{"formula": "B1 CTa", "case": "under uniaxial strain of +1.5% in the [111] direction", "xc": "PBEsol", "V/N [Å3/atom]": 11.0, "expt.": "unstrained CTa (Fm-3m): volume = 11.04 Å³/atom (diffraction)"}
{"formula": "elpasolite Cl6Cs2LaLi", "xc": "MACE-MPA-0+D3(BJ) (machine-learned potential)", "V/N [Å3/atom]": 30.3}